HSE predicts that ZnIr2Sn2 (P-3m1) has a computed VBM–CBM gap of 0.0 eV.
r²SCAN predicts that silicon(IV) selenide (I-42d) has a heat of formation of -0.5 eV atom⁻¹. Experiment gives SiSe2 (Ibam) a formation enthalpy of -180 kJ/mol (298 K, thermochemical tables).
GGA-PBEsol gives ZnBe3Se4 (P-43m) an average κL at 300 K of 29.00 W m-1 K-1 and an average lattice thermal conductivity of the isotopically pure crystal at 300 K of 33.42 W m-1 K-1.
SCAN predicts that GeSi6C (R3m) has an electronic density of states near the Fermi level (within about 0.2 eV) of 0.039 states/eV per atom.
r²SCAN gives Cd4K2Cs2AsP3 (Cm) (external pressure of 2 GPa) a volume per atom of 29 A^3/atom.
r²SCAN predicts that Mo6Ge2P (P-62m) has a volume per atom of 15 A^3/atom.
GGA-PBEsol predicts that wurtzite SiGe (P63mc) (at 2 GPa) has a volume per atom of 21 A^3/atom.
r²SCAN predicts that AuAlS2 (I-42d) has a directional harmonic mean hole mass ⟨1/mh*⟩⁻¹ of 0.765 mₑ.
PET-OMat-S (machine-learned potential) predicts that B19 IrW has a volume per atom of 15 A^3/atom. When it is measured, the volume is 14.78 Å³/atom (diffraction).
MACE-MPA-0 (machine-learned potential) gives Al3InP2Sb2 (C2) a heat of formation of -0.3 eV atom⁻¹.
BEEF-vdW gives Sb3Se2 (R-3m) a frequency of the lowest Γ-point optical mode (negative values denote imaginary frequencies) of 30.44 cm-1.
GGA-PBEsol predicts that Rh2WMg (P4/mmm) (+1.5% (100) biaxial strain) has a frequency of the lowest Γ-point optical mode (negative values denote imaginary frequencies) of 131.0 cm-1.
PET-MAD-S 1.6 (machine-learned potential) predicts that KRb2At3 (P-3m1) has a heat of formation of -1.6 eV atom⁻¹.
PET-OMat-S (machine-learned potential) predicts that In4Al2AsSb5 (P3m1) has a K0 of 43 GPa.
GGA-PBEsol predicts that Ca2PI (R-3m) (remark: without LO-TO splitting) has a maximum zone-center phonon frequency (no LO-TO splitting) of 255 cm-1.
r2SCAN+SOC gives ScLiCs2Cl6 (P-3m1) (remark: doubtful: it includes the strain energy of another functional's geometry) a heat of formation of -2.4 eV atom⁻¹.
r²SCAN predicts that In7PAs6 (R3m) has a lattice parameter a of 4.300 angstrom, a length of lattice vector c of 73.70 angstrom, a density ρ of 5.422 g/cm³, a ⟨dNN⟩ of 2.625 angstrom, a minimum distance from In to its nearest neighbors of 2.564 angstrom and a maximum first-shell In–neighbour separation r_max of 2.646 angstrom.
PET-OMat-S (machine-learned potential) predicts that Sc2RbCl7 (Cmmm) (-1.5% (001) biaxial strain) has a volume per atom of 26 A^3/atom.
r2SCAN+D3(BJ) predicts that SrCuBi (I41md) has a volume per atom of 27 A^3/atom.
DD-r2SCANH gives AlGa3P2As2 (Pmm2) a computed smallest direct gap of 2.254 eV.
r²SCAN gives GaAcF6 (R-3m) (remark: without LO-TO splitting) a maximum zone-center phonon frequency (no LO-TO splitting) of 585 cm-1.
GGA-PBEsol gives spinel ZnGa2O4 (Fd-3m) (+3% uniaxial strain along [110], other dimensions held) a strain energy Es of 8.734 meV/atom and a σ (uniaxial, tension positive) of 8.784 GPa.
WC predicts that AuBa2As (Fm-3m) has a volume per atom of 30 A^3/atom.
PET-OMat-S (machine-learned potential) gives Sc2RhZn3 (R-3m) an elastic stiffness c44 of 57.42 GPa, a Voigt-Reuss-Hill Poisson ratio ν_VRH of 0.310, a longitudinal wave velocity of the polycrystalline aggregate of 5.006 km/s, a transverse sound velocity vt of the polycrystalline aggregate of 2.625 km/s and an elastic Debye temperature θD of 342.2 K.
MACE-MPA-0 (machine-learned potential) gives InFeNAs (R3m) a heat of formation of 0.2 eV atom⁻¹.
GGA-PBEsol predicts that AgSr2P (R-3m) has a K0 of 29 GPa.
PBE0-1/3 gives SrNb2O6 (Pbam) a volume per atom of 13 A^3/atom. When SrNb2O6 (P21/c) is measured, the volume is 13.18 Å³/atom (diffraction).
GGA-PBEsol gives In2GaAl2P5 (I-4m2) a K0 of 78 GPa.
SevenNet-0 (machine-learned potential) gives Cs2AgAs (Cmcm) a heat of formation of -0.4 eV atom⁻¹.
PET-OMat-S (machine-learned potential) predicts that Sn2AuPd3 (P-3m1) has a heat of formation of -0.4 eV atom⁻¹.
r²SCAN gives ZnGa2SnAs4 (I-42m) a computed smallest direct gap of 0.580 eV.
r²SCAN predicts that Al6PAs5 (C222) (+0.75% biaxial strain in the (001) plane) has a maximum first-shell Al–neighbour separation r_max of 2.464 angstrom and a perpendicular strain ε⊥ along the (001) normal of -0.723 %.